| Formula | Symmetry | Case | Functional | Remark | Result | expt. |
|---|---|---|---|---|---|---|
| tetragonal CaMnSb2 | P4/nmm | - | DFT-r2SCAN | - | largest local moment 4.11 μB; magnetic polarization J 0.00 T; absolute spin polarisation at the Fermi level 0.00 %; FM stabilisation energy against the most favourable competing order -311 meV per magnetic atom | - |
| Sr2FeAlO6 | P4/mmm | - | r2SCAN+U | - | calculated electronic band gap 0.0 eV | - |
| 8H-ZnS | P63mc | - | DFT-HSE06 | - | calculated Eg^dir 3.30 eV; density 4.05 g/cc; decomposition energy (negative if stable) -604 meV per atom | band gap = 3.83 eV (8H); ZnS (β, hexagonal 6mm, P63mc): density = 4.1 g/cm³ (single crystal) |
| orthorhombic KCuZrS3 | Cmcm | - | HSE06, on the structure from r2SCAN, of the electrons alone, at long wavelengths | - | HSE06 birefringence 0.721; HSE06 refractive index 2.508 | - |
| rhombohedral Cd2TeSe | R3m | - | Slack's formula on r2SCAN+D3's elastic constants | - | κL (Slack, 300 K) 1.2 W/mK | - |
| rhombohedral Sc2SbI2 | R-3m | - | r2SCAN+D4 | - | K0 25 GPa | - |
| Zr2SbO2 | I4/mmm | - | DFT-PBEsol | - | resistivity ρ at 300 K 37 μΩ cm | - |
| tetragonal InPS4 | I-4 | - | HSEsol | - | cell volume per atom 24 Å3/atom | volume = 23.87 Å³/atom (diffraction) |
| orthorhombic TaGa | Pnma | - | DFT-r2SCAN | - | cell volume per atom 16 Å3/atom | - |
| tetragonal Ga2Se5 | I4/m | gap: HSE06, wavelength: 589, thickness: 500 | r2SCAN+rVV10 with independent particles and HSE06's gap | - | polarization-dependent absorption edge shift 0.19 eV; linear absorption coefficient at a wavelength of 589 nm 0.00 per μm; maximum theoretical power conversion efficiency (PCE) of a solar absorber layer 500 nm thick 14.5 %; high-frequency dielectric constant ε∞ in the independent-particle approximation 10.02 | - |
| tetragonal MnFe2Co3 | P4/mmm | - | DFT-r2SCAN | - | K0 206 GPa | - |
| Mn3Co4Ge | Im-3m | - | DFT-r2SCAN | - | density 8.53 g/cc; decomposition energy (negative if stable) 48 meV per atom; energy of cohesion 4.24 eV per atom; DOS(EF) 0.46 per eV per atom | - |
| orthorhombic CuAlTeS | I2_12_12_1 | - | MPB, on r2SCAN with the gap of HSE06 | - | smallest distance between the centers of two waveguides for 1310 nm light 1271 nm | - |
| rhombohedral Li7TaO6 | R3 | - | r2SCANh | - | cell volume per atom 9 Å3/atom | - |
| scheelite-type NaNdW2O8 | I-4 | - | DD-r2SCANH | 4f levels left out | calculated electronic band gap 6.8 eV | - |
| monoclinic GaV3O9 | C2/m | - | r2SCAN+U | - | G 50 GPa; Young's modulus (Y) 129 GPa | - |
| orthorhombic BaIn2Te4 | Cccm | - | DD-RSH-CAM with spin-orbit coupling | - | calculated energy by which the lowest direct gap exceeds the band gap with the DD-RSH-CAM functional 0.32 eV | - |
| orthorhombic SiTe | Cmc2_1 | - | r2SCAN+rVV10 | - | cell volume per atom 29 Å3/atom | - |
| monoclinic LuTiTaO6 | P2_1/c | - | DFT-HSE06 | - | net magnetization 0.0 Bohr magnetons per atom | - |
| Ta6Co7 μ phase | - | - | r2SCAN+rVV10, from the Fermi surface | - | ⟨ωp⟩ 1.62 eV | - |
| LiSbTeO6 | P-31c | - | perturbation theory (r2SCAN) | - | high-frequency dielectric constant used as input to AMSET 3.4 | - |
| monoclinic Ag2Au2In | C2/c | - | r2SCAN, from the Fermi surface | - | ⟨ωp⟩ 6.99 eV | - |
| Zn2Sn2Sb3As | C2 | - | DFT-HSE06 | - | calculated Eg^dir 0.46 eV | - |
| monoclinic Ag4HgGe2S7 | Cc | - | DFT-HSE06 | - | calculated electronic band gap 1.6 eV | - |